Computed values

| formula | space group | functional | result | lab value |
|---|---|---|---|---|
| triclinic C9H9NO2 | P-1 | r²SCAN+rVV10 | average volume per atom 8.7 Å³/atom | volume = 9.22 Å³/atom (150 K, diffraction) |
| tetragonal Rb4LiCu3F12 | I4/mmm | r²SCAN shifted to the HSE06 gap | n_⊥c (λ = 589 nm) 1.44; refractive index n_c at 589 nm 1.82 | - |